Computed values

According to PBEsol+D3(BJ), SrGa2P2 (R-3m) has a lowest ω_opt(Γ) (< 0 if imaginary) of 84.56 cm^-1.

According to PBEsol, B1 PbS (ε_biax = +2% in the (111) plane) has an energy relative to the unstrained structure of 5.139 meV atom⁻¹ and a mean in-plane stress (negative in compression) of 1.538 GPa.

Experimentally, SiO2 (P42/mnm) has a highest zone-centre phonon of 966.2 cm⁻¹ (Raman). At the PBEsol level, SiO2 (Cc) (remark: without LO-TO splitting) shows a maximum zone-center phonon frequency (no LO-TO splitting) of 1224 cm^-1.

According to PBEsol, BeCd3Te3Se (R3m) (remark: doubtful) has an average high-frequency dielectric constant of 8.424 and an isotropically averaged refractive index n(λ → ∞) of 2.902.

At the PBEsol level, Bi2Te2O7 (C2/m) (-1% axial strain in the [100] direction) shows a computed smallest direct gap of 2.883 eV.

In the lab, BaRuO3 (Pm-3m) shows a saturation moment per atom of 0.16 μB (3C cubic perovskite). At the LDA level, 3C-BaRuO3 (remark: doubtful) shows a net magnetic moment μ of 0.2 Bohr magnetons per atom.

According to r2SCAN+rVV10, Ag2ZnSiTe4 (I-4) has a computed smallest direct gap of 1.099 eV.

According to rVV10, TaRe3S4Se4 (P3m1) has a bulk elastic modulus of 48 GPa.

At the HSE06 level, LaAl2B2 (P-3m1) shows a formation enthalpy of -0.2 eV per atom.

At the SevenNet-l3i5 (machine-learned potential) level, CdZn3S3Se (R3m) shows a shear modulus (VRH average) of 22.14 GPa, a Young's modulus (Voigt–Reuss–Hill average) of 59.26 GPa, an elastic stiffness constant C11 of 91.41 GPa, an elastic stiffness constant C12 of 47.67 GPa, an elastic stiffness constant C13 of 39.63 GPa and an elastic stiffness constant C33 of 114.9 GPa.

At the PBEsol level, RuRhZnSn (F-43m) (remark: doubtful: differences from other cells or methods may come from unequal k-meshes, smearings or other settings) shows a bulk elastic modulus of 203 GPa.

At the MS1 level, Ba2CaSbBr2Cl (P4/mmm) shows a conduction-band effective mass of 0.46 m₀.